## monoclinic HZO (HfZrO4) (Pc)
DFT (r2SCAN) results
mean electron mass: 1.46 m_e

## orthorhombic Al2TeSe (Fmmm)
DFT-PBE results
energy of formation: -0.29 eV/atom

## rhombohedral InScZnO4 (R3m)
MACE-MPA-0+D3(BJ) (machine-learned potential) results
energy of formation: -2.38 eV/atom

## tetragonal potassium tetrafluoroaluminate (KAlF4) (I-4m2)
DFT (r2SCAN) results
mean electron mass: 0.60 m_e

## A15 trivanadium silicide (Pm-3n), (111)-plane biaxial strain: -3%
AM05 results
density of states within about 0.2 eV of the Fermi level: 1.284 states/eV per atom
energy relative to the unstrained cell: 23.23 meV/atom
mean in-plane stress, positive in tension: -11.20 GPa

## Mg4Ir10CoNiB4 (P4/m), -1.2% biaxial strain in the (001) plane
DFT-PBEsol results
volume: 12.3 Å³/atom

## orthorhombic Y2AlSi2 (Immm), (001)-plane biaxial strain: -0.75%
DFT (r2SCAN) results
lattice constant a: 4.045 Å
lattice constant b: 5.665 Å
lattice constant c: 8.787 Å
density: 4.305 g/cm³
mean distance to the nearest neighbour: 2.672 Å
shortest distance from Si to its first shell of neighbours: 2.389 Å
expt.: Y2AlSi2 (Immm): a = 4.05, b = 5.748, c = 8.663 Å (diffraction, on the paper's own axes)

## 19H-silicon carbide, (0001) plane strained biaxially by +3%, remaining dimensions unchanged
PET-MAD-S 1.6+D3(BJ) (machine-learned potential) results
energy relative to the unstrained cell: 30.97 meV/atom
mean in-plane stress, positive in tension: 15.24 GPa